Simulation summary

ZnPd3La2Ge4 (C222, No. 21), indium incorporated on the germanium sublattice (site 2 of 3), 1/12 substitution
functional: HSEsol
near-Fermi-level density of states (DOS, window half-width ≈ 0.4 eV): 0.331 states/eV per atom

rock-salt calcium oxide (Fm-3m, No. 225), potassium incorporated on the calcium sublattice, 1/16 substitution
functional: DFT-r2SCAN
unit cell dimension a: 4.823 angstrom
average nearest-neighbor distance at the 6-coordinate dopant site: 2.552 angstrom
ΔV_atom/V_atom: 1.784 %

1T-hafnium diselenide
functional: optB88-vdW
calculated maximum gap around the Fermi energy: 0.604 eV
calculated occupied-unoccupied gap: 0.604 eV
expt.: band gap 1.22 eV (CdI2-type layered hexagonal, single crystal, 300 K, optical absorption)

Ta2V3Sn (P63/mmc), neutral Ta-on-Sn antisite, 36-atom cell, from the pure elements
functional: PET-OMat-S (machine-learned potential)
formation energy: -0.1 eV

Hg6CdSeTe6 (Imm2, No. 44), thallium incorporated on the mercury sublattice (site 1 of 3), 1/12 substitution
functional: DFT-r2SCAN
substitutional energy: 0.4 eV

Mo3TaC4 (Pm-3m, No. 221)
functional: PET-MAD-S 1.6 (machine-learned potential)
VRH shear modulus G: 92.00 GPa
VRH Young's modulus: 250.2 GPa
highest Γ-point phonon frequency of the simulation cell: 514.8 1/cm
ν (Hill average): 0.360
longitudinal sound speed in the polycrystalline material: 6.439 km s⁻¹
polycrystalline shear wave velocity: 3.012 km s⁻¹

VTa4Ge3 (C2/c, No. 15)
functional: HSE12
near-Fermi-level density of states (DOS, window half-width ≈ 0.4 eV): 0.339 states/eV per atom

PtCs3O4 (I4/mmm, No. 139), nitrogen incorporated on the oxygen sublattice, 1/16 substitution
functional: DFT-r2SCAN
substitutional energy: 3.3 eV

NiPd2Si4 (C2/m, No. 12)
functional: DFT-PBEsol
mean atomic volume: 15 Å^3/atom

ZnAuTi4C2 (P-6m2, No. 187), (11-20) facet, thickness t = 7.6 Å
functional: DFT (LDA)
near-Fermi-level density of states (DOS, window half-width ≈ 0.2 eV): 0.683 states/eV per atom

Ag2MgSiSSe3 (Cm, No. 8)
functional: PBEsol+D3(BJ)
calculated energy band gap: 0.8 eV

Ti6ZrSb6 (P6/mmm, No. 191), (10-11) facet, thickness t = 4.3 Å
functional: DFT-r2SCAN
surface energy γ: 1.0 J/m2

MgHgZnSe3 (P3m1), neutral F interstitial, 24-atom cell
functional: DFT-HSE06
calculated maximum gap around the Fermi energy: 1.407 eV
calculated occupied-unoccupied gap: 0.000 eV

aluminum vanadate (Pnc2, No. 30), neutral oxygen vacancy (next to 1 Al and 1 V), 24-site supercell
functional: DFT-PBEsol
calculated occupied-unoccupied gap: 0.021 eV

ZrCu2F8 (I422, No. 97), (101) facet, thickness t = 4.7 Å
functional: r2SCAN+D3(BJ)-ATM
EA: 6.1 eV

Cs4RuO4 (C2/m)
functional: MACE-MPA-0 (machine-learned potential)
frequency of the lowest Γ-point optical mode (negative values denote imaginary frequencies): 47.87 1/cm

Al3PtHf3Ge2 (P-62m, No. 189), (10-10) facet, thickness t = 17.6 Å
functional: DFT-PBEsol
near-Fermi-level density of states (DOS, window half-width ≈ 0.2 eV): 0.599 states/eV per atom

SrSnS2 (P21/m)
functional: DFT-PBEsol
minimum atomic pair distance r_min: 2.730 angstrom

Zn3Cu2PdHf3 (P-62m, No. 189)
functional: WC
near-Fermi-level density of states (DOS, window half-width ≈ 0.4 eV): 0.668 states/eV per atom

ilmenite nickel titanate, silicon incorporated on the titanium sublattice, 1/8 substitution
functional: DFT-r2SCAN
remark: not the ground state
unit cell dimension a: 4.993 angstrom
c-axis length: 13.67 angstrom
average nearest-neighbor distance at the 6-coordinate dopant site: 1.829 angstrom
ΔV_atom/V_atom: -1.629 %

Al4NP3 (R3m), (11-20) surface, 3.7 Å film
functional: HISS
calculated lowest direct band-gap energy E_dir: 3.444 eV

IrSb (P63/mmc, No. 194), (11-20) facet, thickness t = 12.0 Å
functional: DFT-PBEsol
work function: 4.9 eV

AlGa4P3As2 (Cm, No. 8)
functional: DFT-r2SCAN
calculated maximum gap around the Fermi energy: 1.778 eV
calculated occupied-unoccupied gap: 1.778 eV

Sc2S2Se (Immm), (100) surface, 14.9 Å film
functional: DFT-HSE06
calculated lowest direct band-gap energy E_dir: 2.153 eV